| Crystal | Symmetry | Theory | Volume [Å3/atom] | expt. |
|---|---|---|---|---|
| 2-MnP4 | P-1 | DFT-PBE | 14.8 | volume = 14.61 Å³/atom (diffraction) |
| rhombohedral Nb2Si4C5 | R-3m, No. 166 | rVV10 | 11.6 | - |